Crystal & Symmetry & System & experimental value & Theory & Remark & Computed bandgap [eV] \\
\hline
triclinic MnGe(P$_2$O$_7$)$_2$ & P1, triclinic & - & - & r2SCAN+U & - & 2.3 \\
rhombohedral ordered Cd$_{0.8}$Zn$_{0.2}$O & R3m, rhombohedral & - & Cd0.8Zn0.2O (alloy, Fm-3m): optical gap 2.52 eV (film, Optical gap) & TASK & - & 0.9 \\
orthorhombic BiSc$_5$Se$_4$ & Immm, orthorhombic & - & - & r2SCAN+rVV10 & - & 0.0 \\
ilmenite-type ZnTiO$_3$ & - & start: r²SCAN & band gap 3.1 eV & GW (G₀W₀@r2SCAN) & - & 5.1 \\
PN2H & P212121 & - & - & HSE06 & - & 6.4 \\
monoclinic CoTi$_4$Se$_8$ & C2/m, monoclinic & - & - & r²SCAN & - & 0.0 \\
monoclinic PdSeO$_4$ & C2/c, monoclinic & - & - & HSE06+D3 & - & 3.4 \\
monoclinic Cu$_2$ZnGeTe$_2$S$_2$ & C2, monoclinic & - & - & HSE06 & - & 1.0 \\
monoclinic SrTcN$_3$ & C2/c, monoclinic & - & - & HSE06 & - & 2.6 \\
Na3ErI6 & C2 & - & - & HSE06 & 4f levels left out & 4.4 \\
trigonal InGeS$_3$ & P$\bar{3}$1m, trigonal & - & - & DD-RSH-CAM with spin-orbit coupling & - & 2.2 \\
orthorhombic ordered CdTe$_{0.25}$Se$_{0.75}$ & Pmm2, orthorhombic & - & - & B3LYP & - & 1.3 \\
monoclinic Be$_2$Si$_2$AsP$_3$ & C2, monoclinic & - & - & HSE06 & - & 1.6 \\
orthorhombic GaTiTaO$_6$ & Pna2$_1$, orthorhombic & - & - & DD-r2SCANH with spin-orbit coupling & - & 5.4 \\
BaSr2Nb2O8 & R-3m & - & - & HSE06 & - & 5.9 \\
SrZnSe2 & Pmn21 & - & - & HSE06 & - & 2.3 \\
hexagonal LuZn$_3$P$_3$ & P6$_3$/mmc, hexagonal & - & - & HSE06 & - & 1.0 \\
BaMg2O3 & Immm & - & - & HSE06 & - & 4.7 \\
rhombohedral AlSb(BO$_3$)$_2$ & R$\bar{3}$, rhombohedral & - & - & HSE06 & - & 4.8 \\
hexagonal SrIn$_2$P$_2$ & P6$_3$/mmc, hexagonal & - & - & HSE06 & - & 0.9 \\
rhombohedral Tl$_6$WO$_{12}$ & R$\bar{3}$, rhombohedral & - & - & HSE06 & - & 1.4 \\
hexagonal Sb$_3$OTe$_3$ & P6$_3$/m, hexagonal & - & - & r2SCAN+rVV10 & - & 0.0 \\
rhombohedral ordered InSe$_{0.75}$S$_{0.25}$ & R3m, rhombohedral & - & - & HSE06 & - & 1.3 \\
tetragonal MgAl$_2$GeN$_4$ & I$\bar{4}$2m, tetragonal & - & - & HSE06 & - & 4.7 \\